Experiment gives C6H6N2OS2 (P21) a volume of 11.79 Å³/atom (203 K, diffraction). When C6H6N2OS2 (space group P21, #4) is calculated with r²SCAN+rVV10, the volume is 11.1 Å³ per atom.
We ran r²SCAN on LaIr2Al2 (space group P4/nmm) and found that its states at the Fermi level per eV per atom of its element (La 5d) is 0.49, its states at the Fermi level per eV per atom of its element (La 4f) is 0.061, its states at the Fermi level per eV per atom of its element (Ir 5d) is 0.29 and its states at the Fermi level per eV per atom of its element (Al 3p) is 0.32.
We ran r²SCAN on PbSr3Tl2 (space group Cmmm, #65) and found that its interband ε2 (0.5 eV) is 84, its interband ε2 (0.75 eV) is 51, its interband ε2 (1 eV) is 28, its interband ε2 (1.25 eV) is 19, its interband ε2 (1.5 eV) is 14 and its interband ε2 (2 eV) is 6.4.
When Co2ZnZr2 (space group Immm, #71) is calculated with r²SCAN, the quadrupole coupling size (Co) is 9.33 MHz, the highest NQR line (Co) is 1.81 MHz, the field gradient Vzz (Zn) is 7.97 ×10²¹ V/m², the field gradient's asymmetry (Zn) is 0.74, the quadrupole coupling size (Zn) is 23.5 MHz and the highest NQR line (Zn) is 6.50 MHz.
When As2AuCa2Cu (space group P-6m2, #187) is calculated with r²SCAN, the electrons per atom (filled shells, Cu 3d) is 9.8, the band centre from the Fermi level (filled shells, Cu 3d) is -3.68 eV, the electrons per atom (filled shells, Au 5d) is 9.5, the band centre from the Fermi level (filled shells, Au 5d) is -5.92 eV, the electrons per atom (filled shells, As 4s) is 1.7 and the band centre from the Fermi level (filled shells, As 4s) is -12.03 eV.
When MnSc2Si2Ti (space group P-4m2, #115) is calculated with r²SCAN, the electrons per atom (filled shells, Si 3p) is 3.4 and the band centre from the Fermi level (filled shells, Si 3p) is -2.70 eV.
When AuPd2Sr2 (space group Immm, #71) is calculated with r²SCAN, the elastic constant (C11) is 117 GPa, the elastic constant (C12) is 72.7 GPa, the elastic constant (C13) is 32.7 GPa, the elastic constant (C22) is 102 GPa, the elastic constant (C23) is 40.6 GPa and the elastic constant (C33) is 96.0 GPa.
When Ag2CdCl9Rb3 (space group P-3m1, #164) is calculated with r²SCAN+rVV10, the unscreened plasma energy of free electrons is 1.70 eV, the least unscreened plasma energy over polarisations is 1.45 eV, the lowest plasmon is 1.89 eV, the width of clear window above plasmon is 3.14 eV, the sunlight absorbed by an opaque piece is 67 % and the daylight through a 10 nm film is 93 %.